VScSe2Te2 (P-6m2, No. 187) by DFT-LDA (remark: doubtful: it includes the strain energy of another functional's geometry) => formation energy from the elements -0.7 eV atom⁻¹
SiC (P63mc), -0.5% biaxial strain in the (0001) plane by DFT (PBEsol) => unit cell dimension a 3.065 Å, cell parameter along the c axis 40.35 Å, ρ 3.245 g/cm³, avg. NN distance r$_{NN}$ 1.879 Å, minimum first-shell coordination distance d$_{min}$ of Si 1.878 Å, longest Si–neighbour distance in the first coordination sphere 1.894 Å; vs observed: unstrained SiC (alpha, P63mc): density = 3.15 g/cm³ (single crystal, whisker, from specific gravity)
KBiTi$_{2}$O$_{6}$ (#25) by DFT (PBE) => formation energy from the elements -2.5 eV atom⁻¹
orthorhombic Ni$_{3}$Sb, +1% uniaxial strain along [001] by PET-OMAD-S (machine-learned potential) => atomic volume 12 Å³ per atom; vs observed: unstrained Ni3Sb (Pmmn): volume = 13.02 Å³/atom (diffraction)
Pt$_{4}$GeSi$_{3}$ (#6), +0.8% uniaxial strain along [010] by rSCAN => near-Fermi-level density of states (DOS, window half-width ≈ 0.2 eV) 0.228 states/eV per atom
cubic disodium sulfide, +1% biaxial strain in the (001) plane by DFT (PBE) => atomic volume 24 Å³ per atom; vs observed: unstrained Na2S (Fm-3m): volume = 23.39 Å³/atom (diffraction)
HfZrTi2Ge4Si4 (C222), -1.5% uniaxial strain along [010] by LAK => near-Fermi-level density of states (DOS, window half-width ≈ 0.4 eV) 0.312 states/eV per atom
SrZrCo$_{4}$Ge$_{4}$ (#12), +1.5% biaxial strain in the (010) plane by DFT (PBEsol) => longest Ge–neighbour distance in the first coordination sphere 2.619 Å, out-of-plane strain normal to (010) -1.359 %
Ba2InSbSe5 (Cmc21), +3% biaxial strain in the (001) plane, other dimensions held by PBE+D3 => computed direct gap E$_{g}$,dir 1.204 eV
CuMgO2 (P-6m2, No. 187) by DFT (PBE) => lowest optical-branch frequency at the BZ center (negative for an imaginary mode) 201.1 cm^-1
ScMn$_{4}$Al$_{8}$ (#139) by DFT (PBE) => largest single-site spin moment (m$_{max}$) 1.610 Bohr magnetons
PbTiO4 (Cmmm), -1.2% biaxial strain in the (001) plane by DFT (PBEsol) => computed E$_{gap}$ 1.0 eV
KGdSeTe (#160), +2.25% biaxial strain in the (0001) plane by MACE-MPA-0+D3(BJ) (machine-learned potential) => strain energy E$_{s}$ 6.603 meV atom⁻¹, mean biaxial stress (tension positive) 1.443 GPa
GdCu (Pm-3m) by DFT (PBEsol) => near-Fermi-level density of states (DOS, window half-width ≈ 0.2 eV) 0.850 states/eV per atom, ⟨v$_{F}$⟩ 4.436 10⁵ m/s, spin polarization around the Fermi energy 2.02 %, largest single-site spin moment (m$_{max}$) 6.827 Bohr magnetons
Ti2CuAl (Pmmm), +1.5% shear strain between [001] and [100] by DFT (PBEsol) => computed E$_{gap}$ 0.0 eV
NbMoO$_{4}$ (#31) by DFT (PBEsol) => near-Fermi-level density of states (DOS, window half-width ≈ 0.4 eV) 0.433 states/eV per atom
NbVO4 (Cmmm) by CHGNet 0.3.0 (machine-learned potential) => atomic volume 12 Å³ per atom
rutile magnesium difluoride by DFT (PBEsol) => computed E$_{gap}$ 6.7 eV; vs observed: band gap = 12.2 eV
Na$_{3}$Au (#225) by WC => lowest optical-branch frequency at the BZ center (negative for an imaginary mode) 68.58 cm^-1
manganese(II) telluride (#194), +3.6% biaxial strain in the (0001) plane by DFT-LDA (remark: doubtful) => near-Fermi-level density of states (DOS, window half-width ≈ 0.2 eV) 0.271 states/eV per atom
HfTi2W3N6 (P3m1) by DFT (PBE) (remark: doubtful: it includes the strain energy of another functional's geometry) => formation energy from the elements -0.8 eV atom⁻¹
Y$_{3}$In$_{2}$N$_{5}$ (#166) by MACE-MPA-0 (machine-learned potential) => elastic tensor component C$_{44}$ 69.11 GPa, ν$_{H}$ 0.269, longitudinal sound velocity v$_{l}$ (polycrystalline) 6.144 km s⁻¹, transverse acoustic velocity v$_{T}$ in polycrystalline form 3.456 km s⁻¹, Debye temperature derived from elastic moduli 474.2 K
Sr$_{2}$ZrPbO$_{6}$ (#38) by DFT (PBE) => ρ 6.197 g/cm³, avg. NN distance r$_{NN}$ 2.186 Å, unit cell dimension a 8.433 Å, b 5.985 Å, cell parameter along the c axis 6.049 Å, Pb-site bond length averaged over the 4 nearest neighbours 2.135 Å
La$_{2}$FeAlO$_{6}$ (#123), at 20 GPa by BLYP (remark: doubtful) => magnetization M 0.2 Bohr magnetons per atom
gallium(III) phosphide (#166) by rSCAN => computed direct gap E$_{g}$,dir 1.550 eV; vs observed: GaP (F-43m): smallest direct gap = 2.76 eV (300 K)
Mg$_{2}$GeSiO$_{6}$ (#146), +2% biaxial strain in the (0001) plane, other dimensions held by DFT (PBEsol) => mean biaxial stress (tension positive) 9.836 GPa
CaPbGe2O6 (P4/mmm) by MACE-MPA-0 (machine-learned potential) => atomic volume 11 Å³ per atom
HfS2 (P-3m1), on the lattice of HfSe2 by DFT-LDA => computed E$_{gap}$ 1.1 eV; vs observed: unstrained HfS2 (1T layered, P-3m1): band gap = 2.0 eV
Hf$_{2}$Sn$_{2}$S$_{7}$Se (#8), +3% uniaxial strain along [001], other dimensions held by r2SCAN meta-GGA => strain energy E$_{s}$ 5.110 meV atom⁻¹, axial stress under uniaxial loading (tensile positive) 2.348 GPa
MgNiF$_{4}$ (#65) by PET-OMat-S (machine-learned potential) => G$_{Hill}$ 38.89 GPa, E$_{Hill}$ 103.2 GPa
RuCo$_{2}$PdSi$_{8}$ (#123) by DFT (PBEsol) => near-Fermi-level density of states (DOS, window half-width ≈ 0.4 eV) 0.328 states/eV per atom
TaAs (I41md), -2.25% biaxial strain in the (001) plane by DFT (PBE) (remark: doubtful) => strain energy E$_{s}$ 17.57 meV atom⁻¹